MACE-MPA-0 (machine-learned potential) run on CuZnO2 (P3m1, No. 156) finished: softest optical mode frequency at q = 0 (negative if unstable) = 46.45 cm-1
DFT (PBE) run on AgCuAl2 (P2/m, No. 10) finished: calculated electronic band gap = 0.00 eV
r2SCAN0 run on ordered W0.5Mo0.5SSe (P3m1, No. 156), ε_[11-20] = +1%, uniaxial finished: calculated electronic band gap = 1.29 eV; vs lab value: W0.5Mo0.5SSe (alloy, P63/mmc): optical gap 1.74 eV (nanostructure, UV-Vis absorbance)
DFT-LDA run on TiVO4 (Cmmm, No. 65) finished: density of states N(E) averaged over approximately E_F ± 0.2 eV = 0.497 states/eV per atom, spin polarisation near the Fermi level = 82.82 %, largest local magnetic moment (spin contribution) = 0.860 μ_B